DFT results

| Compound | Space group | Functional | Remark | Volume per atom [Å^3/atom] | experiment |
|---|---|---|---|---|---|
| Cu$_3$TaSeS$_3$ | #160 | DFT-PBEsol | - | 20.6 | - |
| demicheleite-(I) (BiSI) | Pnma | DFT-PBEsol | - | 29.9 | volume 29.62 Å³/atom (diffraction) |
| ordered Mo$_{0.5}$W$_{0.5}$PO$_5$ | #99 | DFT-PBEsol | - | 11.4 | - |
| Ti4PdPt3Sn2Si2 | Cmm2 | DFT-PBEsol | - | 17.9 | - |
| ordered Sn$_{0.5}$Si$_{0.5}$C | #160 | DFT-PBE | - | 13.4 | - |
| baddeleyite-type TiO$_2$ | #14 | PET-OMAD-S (machine-learned potential) | - | 9.5 | volume 8.68 Å³/atom (diffraction) |
| Mn$_2$PtNi | #65 | SevenNet-0 (machine-learned potential) | doubtful: it relaxed to a cell whose proportions differ from the given one's by over 8% | 13.9 | - |
| MgHgZn$_4$O$_6$ | #8 | SevenNet-l3i5 (machine-learned potential) | - | 13.3 | - |
| Pb$_2$LaPO$_6$ | #225 | revPBE | - | 14.0 | - |
| ZrSi$_2$ | #70 | DFT-PBE | - | 16.6 | ZrSi2 (Cmcm): volume 16.79 Å³/atom (diffraction) |
| Tl$_3$AlGa$_2$Se$_5$Te | #8 | r2SCAN+D3(BJ) | - | 28.6 | - |
| LiCuS$_2$ | #58 | DFT-PBEsol | - | 16.0 | - |